Computed values

DFT-r2SCAN gives WGa2N4 (space group I-42d, #122) a volume of 12.5 Å³/atom. r2SCAN+rVV10 gives AlHTe (space group Pnma, #62) a volume of 21.2 Å³/atom. DFT-r2SCAN predicts that As4TeO13 (space group Imma) has a volume of 17.2 Å³/atom. DFT-r2SCAN gives VCaSiO5 (space group P21/c, #14) a volume of 11.3 Å³/atom. r2SCAN+rVV10 gives WMg3P4 (space group P-1, #2) a volume of 19.1 Å³/atom. r2SCAN+rVV10 predicts that TaHfCuTe5 (space group C2/m, #12) has a volume of 28.7 Å³/atom. r2SCAN+rVV10 predicts that Y6C3N2 (space group C2/m, #12) has a volume of 17.5 Å³/atom. DFT-r2SCAN predicts that RaCN2 (space group I4/mcm, #140) has a volume of 17.7 Å³/atom. DFT-r2SCAN predicts that In5AlO4 (space group R-3m) has a volume of 16.5 Å³/atom. DFT-r2SCAN gives TaCrMnC2P (space group P63mc) a volume of 11.1 Å³/atom. DFT-r2SCAN gives Hf2GeO2 (space group P-1, #2) a volume of 14.3 Å³/atom. DFT-r2SCAN gives RuNiBa2Te6 (space group P-1, #2) a volume of 32.2 Å³/atom. r2SCAN+rVV10 predicts that RhSiSb (space group P1) has a volume of 19.0 Å³/atom. DFT-r2SCAN gives Sr5P2O2 (space group P4/mmm) a volume of 25.7 Å³/atom. r2SCAN+rVV10 gives Pd3Nd2Sb4 (space group Pcca, #54) a volume of 22.9 Å³/atom. r2SCAN+D4 gives SiF4 (space group I-43m) a volume of 14.8 Å³/atom. Experiment gives it a volume of 15.83 Å³/atom (diffraction).